Simulation summary

| Formula | Symmetry | Case | Method | Remark | Result | lab value |
|---|---|---|---|---|---|---|
| Mo2MnMgN4 | P-3m1, #164 | (11-20) facet, film thickness 7.1 Å | r2SCAN | - | work function 4.21 eV | - |
| breithauptite (NiSb) | P63/mmc | (10-10) surface, 13.7 Å film | PBEsol | doubtful: it includes the strain energy of another functional's geometry | specific surface energy 0.98 J/m² | - |
| Ga2InP3 | P6_3mc, #186 | - | r2SCAN | - | a-axis lattice constant 3.946 angstrom; c-axis lattice parameter 19.61 angstrom | - |
| NiPd2CoGe4 | Pm, #6 | substitutional Ga on the Ge site (site 1 of 4), doped with 6.25% gallium | LDA | - | D(E) averaged from about 0.4 eV below to about 0.4 eV above E_F 0.339 states/eV per atom | - |
| cupric oxide | P4_2/mmc, #131 | (101) facet, film thickness 10.3 Å | PBE | - | work function 5.41 eV | CuO (C2/c): work function 5.34 eV (photoemission) |
| ordered TiGe0.5Si1.5 | P2, #3 | substitutional As on the Ge site (site 1 of 2), 1 out of 6 | r2SCAN | - | a-axis lattice constant 4.833 angstrom; unit cell dimension b 8.334 angstrom; c-axis lattice parameter 4.921 angstrom; average of the 10 shortest interatomic distances from the doping site 2.713 angstrom; change in average atomic volume -0.070 % | - |
| Sc2Ge2S5 | P-3m1, #164 | freestanding sheet, 1L | HSE06 | - | valence band maximum below the vacuum level 6.29 eV | - |
| ordered PtS0.5Se0.5Te | P3m1, #156 | freestanding sheet, 1L | PBEsol | doubtful: it includes the strain energy of another functional's geometry | enthalpy of formation -0.25 eV/atom | - |
| CuPtCo | P3m1, #156 | (11-20) facet, film thickness 6.6 Å | PBEsol | - | average nearest-neighbor distance ⟨d_NN⟩ 2.436 angstrom; film thickness measured between the outermost atomic centers 5.311 angstrom; closest atom–atom distance 2.309 angstrom | - |
| β-germanium nitride | P6_3/m, #176 | neutral Ge vacancy, 28-atom cell, N-rich growth conditions | PBE | doubtful: it includes the strain energy of another functional's geometry | defect formation energy 7.79 eV | - |
| ordered Hf0.75Zr0.25Se2 | P2/m, #10 | neutral Hf vacancy (site 1 of 3), 24 atoms per supercell | vdW-DF-C09 | doubtful | total spin magnetic moment of the cell 0.005 Bohr magnetons | - |
| alpha-quartz germanium dioxide | - | - | rigid-ion Morse (force field) | - | average volume per atom 16.6 Å^3/atom | volume 13.54 Å³/atom (298 K, diffraction) |
| GaNi2As | Pmn2_1, #31 | (100) facet, film thickness 5.2 Å | PBE | - | specific surface energy 1.24 J/m² | - |
| TaSi3C2Ge2 | Pm, #6 | - | r2SCAN | - | D(E) averaged from about 0.4 eV below to about 0.4 eV above E_F 0.191 states/eV per atom | - |
| BiSbTe3 | R3m | - | rev-vdW-DF2 | doubtful: the gap is so narrow that the bands may be crossed or inverted | computed band gap E_g 0.06 eV | - |
| nickel monosilicide | Pmmn, #59 | (010) facet, film thickness 6.5 Å | PBEsol | - | work function 4.90 eV | NiSi (Pnma): work function 4.82 eV |
| Cu2ThH2 | P6/mmm, #191 | neutral H vacancy, 30-atom supercell, elemental reference states | LDA | doubtful: it includes the strain energy of another functional's geometry | defect formation energy 0.74 eV | - |
| A15 Nb3Ga | Pm-3n | neutral H interstitial, 32-atom cell, Nb-rich | r²SCAN+SOC | doubtful: it includes the strain energy of another functional's geometry | defect formation energy -0.33 eV | - |
| Zr3C2 | R-3c | - | PBE | - | D(E) averaged from about 0.4 eV below to about 0.4 eV above E_F 0.603 states/eV per atom | - |
| rock-salt sodium iodide | - | (001) facet, film thickness 12.8 Å | HSE06 | - | CBM depth below vacuum 1.91 eV | NaI (Fm-3m): electron affinity 1.5 eV |
| Cd2STe | R3m | (11-20) surface, 4.4 Å film | rSCAN | - | CBM depth below vacuum 3.65 eV | - |
| Ta6ZrC7 | C2/m, #12 | substitutional P on the C site (site 4 of 4), 1 out of 21 | r2SCAN | - | D(E) averaged from about 0.4 eV below to about 0.4 eV above E_F 0.294 states/eV per atom | - |
| Zn2InGa3O8 | R-3m | neutral O vacancy (next to 3 Ga and 1 Zn), 28-atom cell, from the pure elements | PBE | - | defect formation energy 4.80 eV | - |
| Sn4PbSe5 | I4/mmm, #139 | - | PBEsol | - | VRH shear modulus G 30.98 GPa; Young's modulus E in the Hill approximation 78.45 GPa; elastic tensor component C11 96.40 GPa; elastic tensor component C12 60.21 GPa; elastic tensor component C13 11.46 GPa; elastic tensor component C33 144.5 GPa | - |
| cubic indium phosphide | F-43m, #216 | (110) facet, film thickness 4.2 Å | PBEsol | - | average nearest-neighbor distance ⟨d_NN⟩ 2.481 angstrom; film thickness measured between the outermost atomic centers 2.560 angstrom; closest atom–atom distance 2.481 angstrom | - |
| magnesium | Fm-3m, #225 | (311) facet, film thickness 6.8 Å | r2SCAN | - | average nearest-neighbor distance ⟨d_NN⟩ 3.072 angstrom; film thickness measured between the outermost atomic centers 5.118 angstrom; closest atom–atom distance 3.071 angstrom | - |
| MoHfN2 | P-6m2, #187 | (11-20) facet, film thickness 7.4 Å | MACE-MPA-0 (machine-learned potential) | - | specific surface energy 1.22 J/m² | - |
| BN | P-6m2 | sheet, 3 layers | PBE0@PBE | - | valence band maximum below the vacuum level 6.96 eV | - |
| ordered Mg0.5Zn0.5O | P3m1, #156 | neutral Zn vacancy, (0001) biaxial strain ε = +2%, 36-atom cell, relative to the pure elements | r²SCAN+D3(BJ) | - | defect formation energy 6.29 eV | - |
| Li5NCl2 | R-3m, #166 | (11-20) facet, film thickness 3.6 Å | r2SCAN | - | average nearest-neighbor distance ⟨d_NN⟩ 2.048 angstrom; film thickness measured between the outermost atomic centers 2.116 angstrom; closest atom–atom distance 1.877 angstrom | - |
| Ti3CN2 | P-3m1 | (10-10) surface, 7.9 Å film | PBE | - | D(E) averaged from about 0.2 eV below to about 0.2 eV above E_F 0.414 states/eV per atom | - |
| ilmenite lithium niobate | - | substitutional Cd on the Li site, 1 out of 8 | PBEsol | doubtful: it includes the strain energy of another functional's geometry | ΔE_sub 3.54 eV | - |